According to r2SCAN meta-GGA, MgAu2O4 (space group I41) (no spin) has a formation energy from the elements of -0.97 eV per atom.
At the r2SCAN meta-GGA level, tetragonal Fe2As (space group P4/nmm) shows a formation energy from the elements of 0.09 eV per atom.
According to r2SCAN+rVV10, InSc₂KTe₄ (space group C2/m, #12) has a formation energy from the elements of -1.24 eV per atom.
According to DFT (PBE), Ce3Ga11 (space group Immm) has a formation energy from the elements of -0.46 eV per atom.
According to r2SCAN meta-GGA, FeWSi (space group Cmcm, #63) (spin-paired calculation) has a formation energy from the elements of -0.15 eV per atom.
According to r2SCAN meta-GGA, Ti₂BaRaSe₆ (space group Pmc2₁, #26) has a formation energy from the elements of -1.75 eV per atom.
At the r2SCAN+rVV10 level, BeP2O4F4 (space group P41212) shows a formation energy from the elements of -2.77 eV per atom.
At the r2SCAN meta-GGA level, Ga₂RuMn (space group Fm-3m, #225) shows a formation energy from the elements of -0.28 eV per atom.
According to r2SCAN meta-GGA, W₃CuTeI₅ (space group P-1, #2) has a formation energy from the elements of -0.18 eV per atom.
According to r2SCAN+D3, IrBa₂H₂ (space group I4/mmm, #139) has a formation energy from the elements of -0.45 eV per atom.
At the DFT (PBE) level, KH₄F₅ (space group I-42m, #121) shows a formation energy from the elements of -1.88 eV per atom.
At the HSEsol level, Tl2TeI2Br4 (space group I4/m) shows a formation energy from the elements of -0.55 eV per atom.
At the r2SCAN meta-GGA level, Sn₄Ir₃Ba (space group P4/mmm, #123) shows a formation energy from the elements of -0.37 eV per atom.
According to r2SCAN+U, NiLiF₃ (space group R3c, #161) has a formation energy from the elements of -2.65 eV per atom.
According to r2SCAN meta-GGA, ThCl₂F₂ (space group C2/m, #12) has a formation energy from the elements of -3.44 eV per atom.
At the r2SCAN meta-GGA level, ZnIr₃K₂P₄ (space group C222, #21) (spin-paired calculation) shows a formation energy from the elements of -0.55 eV per atom.
At the rev-vdW-DF2 level, SiH3Br (space group Cmc21) shows a formation energy from the elements of -0.20 eV per atom.
At the DFT (PBE) level, Rb2TiMoN4 (space group I-4) shows a formation energy from the elements of -0.73 eV per atom.
According to DFT (PBE), Au₃Sr₂P₂I (space group R-3m, #166) has a formation energy from the elements of -0.77 eV per atom.
At the r2SCAN+rVV10 level, AlRbCs₂Br₆ (space group Fm-3m, #225) shows a formation energy from the elements of -1.74 eV per atom.
According to r2SCAN meta-GGA, OsW₆V (space group I4/mmm, #139) has a formation energy from the elements of 0.00 eV per atom.
According to r2SCAN meta-GGA, Zn3FeSe3S (space group Pmm2) has a formation energy from the elements of -0.73 eV per atom.
At the r2SCAN meta-GGA level, Li2CrSiN4 (space group I-4) shows a formation energy from the elements of -0.79 eV per atom.
At the r2SCAN meta-GGA level, NaReN2 (space group P63/mmc) (no spin) shows a formation energy from the elements of -0.49 eV per atom.
According to r2SCAN meta-GGA, RuNiF₈ (space group C2/m, #12) has a formation energy from the elements of -1.85 eV per atom.
At the r2SCAN+rVV10 level, AuBaTeF (space group Cmme, #67) shows a formation energy from the elements of -2.13 eV per atom.
At the r2SCAN+rVV10 level, PaOClF₂ (space group Pnma, #62) shows a formation energy from the elements of -3.52 eV per atom.
At the r2SCAN meta-GGA level, RhMgLiSi (space group F-43m, #216) shows a formation energy from the elements of -0.53 eV per atom.
Experimentally, MoTe2 (P21/m) has a formation enthalpy of -84 kJ/mol (powder, 298.15 K, quoted from O'Hare and Hope). According to rev-vdW-DF2, 2H-MoTe₂ (space group P6₃/mmc, #194) has a formation energy from the elements of -0.25 eV per atom.
When FeCl3 (R-3) is measured, the formation enthalpy is -399.49 kJ/mol (298.15 K). According to r2SCAN+rVV10, molysite (FeCl3) (space group R-3) has a formation energy from the elements of -1.15 eV per atom.
At the r2SCAN meta-GGA level, HfCaTlF₇ (space group Cmcm, #63) shows a formation energy from the elements of -3.74 eV per atom.
At the r2SCAN meta-GGA level, TlSbO₃ (space group P-31c, #163) shows a formation energy from the elements of -1.40 eV per atom.